NaBa4B10O18BrF2 (P21/c): theory against experiment

Volume. Calculations give 12.39 Å³/atom with DFT-r2SCAN. Measurements give 12.35 Å³/atom (296 K, diffraction).